Calculated properties

cesium hexafluoroiridate(IV) [#225], (111) biaxial strain, ε = +2% by CHGNet 0.3.0 (machine-learned potential) → volume 22.1 Å³/atom [measured: unstrained Cs2IrF6 (P-3m1): volume 18.78 Å³/atom (296 K, diffraction)]
CoHf3SSeTi3 [#174], (0001) biaxial strain, ε = -1.6% by PET-OMAD-S (machine-learned potential) → volume 15.8 Å³/atom
CoNi3Pd3 [#160] by EAM (force field) → volume 12.9 Å³/atom
Ba4ISbTe2 [#3] by HSE → volume 44.6 Å³/atom